Calculated properties

[optB88-vdW] BaLaC12 (#123): calculated bandgap = 0.00 eV
[GLLB-SC] SnSi2O6 (#15), -0.5% biaxial strain in the (100) plane: calculated bandgap = 6.11 eV
[DFT-PBE] MoWS4 (#12): calculated bandgap = 0.82 eV; vs lab value: MoWS4 (alloy, P63/mmc): band gap 1.4 eV (photoluminescence at ambient conditions)
[DFT-r2SCAN] cubic SrSnO3 (#221): calculated bandgap = 2.21 eV; vs lab value: SrSnO3 (Pnma): band gap 3.9 eV (powder, 295 K, UV-Vis-NIR reflectance)
[DFT-PBEsol] antifluorite Rb2Se (#225), +0.8% biaxial strain in the (110) plane: calculated bandgap = 1.68 eV
[DFT (LDA)] BC8 C: calculated bandgap = 2.46 eV; vs lab value: C (diamond, Fd-3m): band gap 5.4 eV (298 K)
[DFT (LDA)] Fe3Pt2Co3 (#115): calculated bandgap = 0.00 eV
[GLLB-SC] Ga2PAs (#35), -3% uniaxial strain along [100]: calculated bandgap = 1.64 eV; vs lab value: unstrained GaP0.5As0.5 (alloy, F-43m): band gap 2.05 eV
[RPBE] Rh2NiCu2Al5 (#12), +1.6% uniaxial strain along [010], other dimensions held: calculated bandgap = 0.00 eV
[DFT-PBEsol] SnGe4Te5 (#139): calculated bandgap = 0.21 eV
[GW (G0W0@PBE)] HfSnS4 (#164), +0.8% biaxial strain in the (0001) plane: calculated bandgap = 1.81 eV
[PBE0@PBE] In3Ga2Al3P8 (Cm), +1.5% biaxial strain in the (001) plane, other dimensions held: calculated bandgap = 2.74 eV
[DFT-PBEsol] TaW7N8 (#42): calculated bandgap = 0.00 eV
[DFT-PBEsol] GeBi2Te4, 2D form, +0.8% biaxial strain in its plane: calculated bandgap = 0.32 eV
[PBE0] InS (#187): calculated bandgap = 2.17 eV; vs lab value: InS (orthorhombic, Pnnm): band gap 1.9 eV
[PBE0@PBE] Mg2CdZnSe4 (P3m1): calculated bandgap = 2.93 eV
[HSE06@PBE] ZnGeN2 (#166): calculated bandgap = 1.88 eV; vs lab value: ZnGeN2 (orthorhombic, Pna21): band gap 3.3 eV (direct)
[PBE0] CdSnF6 (R-3), +4.5% biaxial strain in the (0001) plane, other dimensions held: calculated bandgap = 6.58 eV
[PW91] Co3Cu (#47): calculated bandgap = 0.00 eV
[BLYP] Pt, -1.2% biaxial strain in the (111) plane: calculated bandgap = 0.00 eV; vs lab value: unstrained Pt (Fm-3m): band gap 0 eV (a metal, no gap)
[DFT-PBE] ilmenite-type LiNbO3 (R-3): calculated bandgap = 3.98 eV; vs lab value: LiNbO3 (R3c): band gap 4.0 eV (approximate value)
[DFT-PBEsol] HfTaC2 (#115), +1% biaxial strain in the (100) plane: calculated bandgap = 0.00 eV
[HSE06+D3(BJ)-ATM] ZnTe (#186): calculated bandgap = 2.08 eV; vs lab value: ZnTe (F-43m): band gap 2.39 eV (2 K)
[DFT-PBEsol] InGa2AlO6 (#146), -1.5% uniaxial strain along [0001]: calculated bandgap = 2.71 eV
[DFT-PBE] K2Te (#225): calculated bandgap = 2.16 eV
[DFT (LDA)] cubic RuTe2 (remark: doubtful: the gap is so narrow that the bands may be crossed or inverted): calculated bandgap = 0.11 eV; vs lab value: band gap 0.39 eV (single crystal, optical absorption)
[DFT-r2SCAN] GaAs: calculated bandgap = 0.96 eV; vs lab value: band gap 1.42 eV (296 K, photoluminescence peak)
[PBE0@PBE] Ba3WO6 (#148), -0.8% biaxial strain in the (0001) plane: calculated bandgap = 5.47 eV
[GW (G0W0@PBE)] zinc-blende MgTe: calculated bandgap = 3.58 eV; vs lab value: band gap 3.6 eV
[PBE0@PBE] Ag2ClBr (#166), +1.5% biaxial strain in the (0001) plane: calculated bandgap = 2.83 eV
[PBE0@PBE] GaN, at 5 GPa: calculated bandgap = 3.80 eV; vs lab value: GaN (hexagonal, P63mc) at ambient pressure: band gap 3.44 eV (298 K)
[PBE+D3(BJ)+SOC] NaCl-type AgI: calculated bandgap = 0.31 eV; vs lab value: AgI (wurtzite, P63mc): band gap 2.8 eV (300 K)